DFT results

Task: estimate the PBEsol+D3(BJ) result for SrAl2Te4 (space group I422).
Answer: V/N 30.5 Å³ per atom

Task: estimate the r2SCAN meta-GGA result for Zr3Ru6SnGe2 (space group Immm).
Answer: V/N 15.7 Å³ per atom

Task: estimate the r2SCAN meta-GGA result for orthorhombic SrO₂ (space group Pna2₁).
Answer: V/N 14.7 Å³ per atom
Experimentally, SrO2 (I4/mmm) has a volume of 13.76 Å³/atom (diffraction).

Task: estimate the r2SCAN meta-GGA result for monoclinic BiFeTe (space group P2₁/c).
Answer: V/N 21.7 Å³ per atom

Task: estimate the SevenNet-0 (machine-learned potential) result for monoclinic Cr₃VZr₄Ge₄ (space group C2/m).
Answer: V/N 16.5 Å³ per atom

Task: estimate the r2SCAN meta-GGA result for monoclinic Cd₂MgBe₃Se₆ (space group C2).
Answer: V/N 22.1 Å³ per atom

Task: estimate the MACE-MPA-0 (machine-learned potential) result for trigonal BiBaPO₆ (space group P312).
Answer: V/N 15.4 Å³ per atom

Q: What does DFT (PBEsol) give for rhombohedral TaLaBa₂O₆ (space group R3̄)?
A: The V/N is 15.9 Å³ per atom.

Q: What does DFT-LDA give for hexagonal KBC (space group P6₃/mmc)?
A: The V/N is 10.9 Å³ per atom.

Task: estimate the DFT (PBEsol) result for orthorhombic Al₆PAs₅ (space group C222) (+1.5% equibiaxial strain in (001)).
Answer: V/N 22.8 Å³ per atom

Q: What does SevenNet-0 (machine-learned potential) give for La2Ni8PtSi (space group Immm)?
A: The V/N is 14.8 Å³ per atom.

Task: estimate the HSE06 hybrid DFT result for monoclinic CaSrRa₂Br₈ (space group C2/m) (uniaxial strain ε = +3% along [010]).
Answer: V/N 36.9 Å³ per atom

Task: estimate the r2SCAN meta-GGA result for gahnite (Al₂ZnO₄) (-2% equibiaxial strain in (110)).
Answer: V/N 9.2 Å³ per atom
Experimentally, unstrained Al2ZnO4 (Fd-3m) has a volume of 9.46 Å³/atom (diffraction).

Task: estimate the DFT (PBEsol) result for tetragonal MoTi₄ (space group I4/m).
Answer: V/N 16.2 Å³ per atom

Q: What does PBEsol0+SOC give for rhombohedral SnPb₃S₄ (space group R3̄m) (under an applied pressure of 6 GPa)?
A: The V/N is 22.9 Å³ per atom.

Task: estimate the DFT (PBEsol) result for tetragonal HgCdMgTe₃ (space group P4̄m2).
Answer: V/N 34.0 Å³ per atom

Q: What does r2SCAN meta-GGA give for orthorhombic GaZn₂CsSe₄ (space group I222)?
A: The V/N is 31.3 Å³ per atom.

Q: What does r2SCAN meta-GGA give for tetragonal ZnBeTe₂ (space group I4̄2d)?
A: The V/N is 25.4 Å³ per atom.

Task: estimate the SevenNet-0 (machine-learned potential) result for tetragonal Sn₂Ni₂CaO₇ (space group I4/mmm) (remark: not the ground state).
Answer: V/N 12.2 Å³ per atom

Task: estimate the mBEEF result for tetragonal AgNaS (space group P4/nmm) (remark: doubtful: the cell isn't fully relaxed).
Answer: V/N 19.7 Å³ per atom

Task: estimate the HSE06 hybrid DFT result for cubic Pt₂Si (space group Fm3̄m).
Answer: V/N 15.2 Å³ per atom
Measurements on Pt2Si (I4/mmm) find a volume of 15.49 Å³/atom (diffraction).

Q: What does MACE-MPA-0 (machine-learned potential) give for trigonal CuAsS (space group P3̄m1) (-2.4% equibiaxial strain in (101̄0))?
A: The V/N is 19.4 Å³ per atom.
Measurements on unstrained CuAsS (Pnma) find a volume of 19.35 Å³/atom (298 K, diffraction).

Q: What does SCAN+rVV10 give for monoclinic BiSBr (space group P2₁/m) (+0.8% equibiaxial strain in (100))?
A: The V/N is 30.2 Å³ per atom.
Experiment gives unstrained BiSBr (Pnma) a volume of 26.00 Å³/atom (diffraction).

Q: What does DFT-LDA give for tetragonal Ag₄MgCaSe₈ (space group I4̄)?
A: The V/N is 22.1 Å³ per atom.

Q: What does r2SCAN meta-GGA give for monoclinic AlAgSO₅ (space group C2/c)?
A: The V/N is 11.1 Å³ per atom.

Task: estimate the DFT (PBEsol) result for orthorhombic Zn₂Ag₂Cu₂Y (space group Imm2).
Answer: V/N 15.9 Å³ per atom

Task: estimate the DFT-LDA result for rhombohedral RhAgS₂ (space group R3̄m).
Answer: V/N 18.5 Å³ per atom

Task: estimate the r2SCAN meta-GGA result for TaNbCo3Cu (space group R3m) (+3% biaxial strain in the (0001) plane).
Answer: V/N 13.1 Å³ per atom

Q: What does MS-PBEl give for tetragonal PdTa (space group P4/nmm)?
A: The V/N is 16.2 Å³ per atom.

Task: estimate the HSE06 hybrid DFT result for tetragonal Bi₂MgO₆ (space group P4₂/mnm) (-1% equibiaxial strain in (001)).
Answer: V/N 12.4 Å³ per atom

Task: estimate the HISS result for Mg4NiRh (space group Cmmm).
Answer: V/N 16.8 Å³ per atom

Q: What does PET-OMat-S (machine-learned potential) give for tetragonal PdTi₂Si₂ (space group P4/mbm)?
A: The V/N is 14.9 Å³ per atom.